DFT results

Compound  Space group  Method  Result  measured
TlCrO3  P6322  r2SCAN+U  calculated energy band gap 0.65 eV  -
Th2C2Br  C2/m  GGA-PBE  density 8.95 g/cm3; E_hull (compound itself excluded from the hull) 0 meV atom⁻¹; cohesive energy 6.68 eV/atom; total density of states (TDOS) at E_F 0.18 per eV per atom  -
NiHoGe₃  Cmmm, No. 65  r²SCAN  exothermicity of the O₂ uptake reaction 9.83 eV per molecule; first-step O₂ uptake by mass 2.7 %  -
CdGdCsTe₃  Cmcm, No. 63  GGA-PBE  E_form -1.12 eV/atom  -
SrCaNb2O6  Pmm2  r²SCAN  density 4.78 g/cm3; cohesive energy 6.24 eV/atom  -
tetragonal Heusler CoRh₂Sb  -  r²SCAN  density 11.02 g/cm3; cohesive energy 4.78 eV/atom; total density of states (TDOS) at E_F 0.30 per eV per atom  -
AuRbBr₄  P2₁/c, No. 14  r2SCAN+rVV10  cell volume per atom 32.6 Å³/atom  volume = 33.87 Å³/atom (diffraction)
VFe5Si2  P4/mmm  GGA-PBE  magnetization M 0.60 μB per atom  -
K2Mn3S4  P2/c  r²SCAN  magnetization M 0.00 μB per atom  -
Rb₂BaO₄  Ibam, No. 72  DD-r2SCANH with spin-orbit coupling  calculated energy band gap 6.52 eV  -
CoK₃F₆  Fm-3m, No. 225  r2SCAN+U  cell volume per atom 15.7 Å³/atom  -
Pt₃Rb₂Se₄  Fmmm, No. 69  HSEsol  calculated minimum direct band gap 2.11 eV; density 7.30 g/cm3; E_hull (compound itself excluded from the hull) -17 meV atom⁻¹  -
CrRb₂Cl₄  I4/mmm, No. 139  r2SCAN+rVV10  magnetization M 0.00 μB per atom  -
Pt₃Y₃As₂  P-62m, No. 189  r²SCAN  density 10.32 g/cm3; E_hull (compound itself excluded from the hull) 92 meV atom⁻¹; cohesive energy 5.74 eV/atom; total density of states (TDOS) at E_F 0.56 per eV per atom  -
TiNiSb  F-43m  r2SCAN+rVV10  cell volume per atom 17.1 Å³/atom  volume = 16.92 Å³/atom (diffraction)
BiPb₃Cs₃  Cm, No. 8  r²SCAN  density 5.73 g/cm3; cohesive energy 2.23 eV/atom  -
Co₆Pa₈Th  R-3, No. 148  r²SCAN  E_form -0.13 eV/atom  -
B₂O₃  Cm, No. 8  HSE  E_form -2.45 eV/atom  B2O3 (hexagonal, P3121): formation enthalpy = -1272 kJ/mol
PbMgGe2O6  P-3  HSE  calculated minimum direct band gap 4.84 eV  -
Mn3Al4Si3N10  C2  r²SCAN  largest atomic magnetic moment 3.73 Bohr magnetons; magnetisation μ_0M 0.00 T; energy change from FM to the most stable non-FM ordering -323 meV per magnetic atom  -
RuCuLu₂O₆  P2₁/c, No. 14  HSE  cell volume per atom 11.2 Å³/atom  -
ZnNa₆O₄  P6₃mc, No. 186  HSE  calculated energy band gap 3.18 eV  -
Pt₃EuCa₂P₃  P-62m, No. 189  r2SCAN+rVV10  cell volume per atom 19.9 Å³/atom  -
NbLuBa₂O₆  I4/m, No. 87  GW (G₀W₀@r2SCAN)  calculated energy band gap 4.92 eV  -